* In2GaAl3As4Sb2 (space group Cm): PET-OMat-S (machine-learned potential) longitudinal sound velocity vl (polycrystalline) 4.368 km s⁻¹, polycrystalline transverse sound velocity 2.444 km s⁻¹, elastic-constant Debye temperature TD 267.8 K
* Ta3TiMo2 (space group P4/mmm): SCAN enthalpy of formation -0.1 eV/atom
* Hf2GaSb3 (space group P-4m2), 3 GPa: DFT (r2SCAN) lattice parameter a 3.873 angstrom, lattice constant c 8.605 angstrom, calculated density 10.19 g/cm3, mean nearest-neighbour distance 2.874 angstrom; vs measured: Hf2GaSb3 (P-4m2) at ambient pressure: a = 3.898, c = 8.627 Å (X-ray powder diffraction)
* Sn3TeSe8 (space group R-3m), +2.25% shear deformation between [11-20] and [0001]: r2SCAN+D3(BJ)-ATM elastic strain energy 0.302 meV/atom, stress in shear 0.161 GPa
* Na2BrI (space group R-3m): DFT (r2SCAN) average volume per atom 30 Å^3/atom
* Rb2YSbTe4 (space group P2/m): DFT (PBEsol) Hill shear modulus 16.70 GPa, polycrystalline Young's modulus (Hill) 42.08 GPa, Poisson's ratio from the Hill-averaged bulk and shear moduli 0.260, longitudinal sound velocity vl (polycrystalline) 3.176 km s⁻¹, polycrystalline transverse sound velocity 1.808 km s⁻¹
* Ag4Al4S5O3 (space group P1): hybrid DFT (HSE06) enthalpy of formation -1.3 eV/atom
* BaB2GeO6 (space group R-3): r2SCAN+D3(BJ) static k value 10
* ScCo2In (space group Fm-3m): DFT (PBEsol) (remark: without LO-TO splitting) highest-frequency Γ mode without LO–TO splitting 260 cm-1
* AlRuGa (space group Cmcm): hybrid DFT (HSE06) (remark: doubtful) computed minimum direct band gap 0.789 eV
* Cs4RbCuO2S (space group P4/mmm): DFT (PBEsol) me* 0.51 mₑ
* LiPbSeI (space group R3m): rMS-RPBEl computed minimum direct band gap 2.158 eV
* LaZrTaO6 (space group P-31c): GW (G₀W₀@r2SCAN) computed minimum direct band gap 6.365 eV
* PtRuCuAl3 (space group Pmm2): PET-OMAD-S (machine-learned potential) (remark: without LO-TO splitting) highest-frequency Γ mode without LO–TO splitting 370 cm-1
* GaAl4As2P3 (space group I-4m2): vdW-DF-cx directional harmonic mean hole mass ⟨1/mh*⟩⁻¹ 0.303 mₑ
* Re3S3SeTe2 (space group Cm): DFT (PBEsol) DOS within ~0.2 eV of EF 0.233 states/eV per atom, spin polarization P close to the Fermi level 18.58 %, maximum local spin moment 0.481 μB
* CuCdGaS3 (space group Cm): DFT (LDA) (remark: doubtful: the gap is so narrow that the bands may be crossed or inverted) computed band gap 0.1 eV
* RhAlCu6 (space group P4/mmm): PET-OMat-S (machine-learned potential) Hill shear modulus 53.84 GPa, polycrystalline Young's modulus (Hill) 144.3 GPa, stiffness matrix element C11 213.4 GPa, stiffness matrix element C12 96.47 GPa, stiffness matrix element C13 139.4 GPa, stiffness matrix element C33 179.1 GPa
* K4SiGeP4 (space group I222): DFT (LDA) enthalpy of formation -0.5 eV/atom
* TiNi (space group Pnma): DFT (r2SCAN) calculated density 6.623 g/cm3, mean nearest-neighbour distance 2.484 angstrom, lattice parameter a 5.158 angstrom, unit-cell edge length b 4.064 angstrom, lattice constant c 5.097 angstrom, average distance from the Ni site to its 11 nearest neighbors 2.603 angstrom; vs measured: TiNi (phase not stated): density = 6450 kg/m³
* InAlP2 (space group P-4m2): BEEF-vdW average volume per atom 24 Å^3/atom
* MgPdGa (space group P-6m2): PET-OMat-S (machine-learned potential) Hill shear modulus 40.77 GPa, polycrystalline Young's modulus (Hill) 106.0 GPa, stiffness matrix element C11 183.7 GPa, stiffness matrix element C12 94.76 GPa, stiffness matrix element C13 40.85 GPa, stiffness matrix element C33 115.5 GPa
* GeSi5 (space group I-4m2), -1.6% uniaxial deformation along [001]: AK13 computed band gap 1.3 eV
* RbAgPtF6 (space group P312): DFT (r2SCAN) lattice parameter a 6.013 angstrom, calculated density 4.806 g/cm3, mean nearest-neighbour distance 2.099 angstrom
* Ba2WO4 (space group I4/mmm): DFT (PBEsol) incompressibility 140 GPa
* CaMgSe2 (space group C2/m): DFT (PBEsol) directional harmonic mean hole mass ⟨1/mh*⟩⁻¹ 0.389 mₑ, Hill shear modulus 12.47 GPa, polycrystalline Young's modulus (Hill) 34.21 GPa, maximum phonon frequency at Γ (simulation cell) 281.4 cm-1, Poisson's ratio from the Hill-averaged bulk and shear moduli 0.371, longitudinal sound velocity vl (polycrystalline) 4.261 km s⁻¹
* Fr2CuBr5 (space group P4/mmm): hybrid DFT (HSE06) (remark: doubtful: it relaxed to a cell whose proportions differ from the given one's by over 8%) stiffness matrix element C33 18.34 GPa, stiffness matrix element C44 2.95 GPa, Poisson's ratio from the Hill-averaged bulk and shear moduli 0.299, longitudinal sound velocity vl (polycrystalline) 1.743 km s⁻¹, polycrystalline transverse sound velocity 0.933 km s⁻¹, elastic-constant Debye temperature TD 89.93 K
* Zn3CdO2S2 (space group C2): DFT (PBEsol) (remark: doubtful) mean electronic dielectric constant ε∞ 6.356, isotropically averaged refractive index n(λ → ∞) 2.521
* Au2CdSiTe4 (space group I-42m): PBE0 average volume per atom 31 Å^3/atom
* KIrTe2 (space group P-3m1): SevenNet-0 (machine-learned potential) enthalpy of formation -0.5 eV/atom
* YCo2Ge2 (space group I4/mmm), +3% (001) biaxial strain: DFT (r2SCAN) lattice parameter a 4.041 angstrom, lattice constant c 9.815 angstrom, calculated density 7.296 g/cm3, mean nearest-neighbour distance 2.494 angstrom, d_min(Ge–first shell) 2.335 angstrom, d_max from Ge to its first coordination shell 2.566 angstrom; vs measured: unstrained YCo2Ge2 (ThCr2Si2-type tetragonal, I4/mmm): a = 3.97, c = 10.06 Å (300 K, powder x-ray diffraction)
* Li2ThGeSe4 (space group P2/m): DFT (PBEsol) me* 0.65 mₑ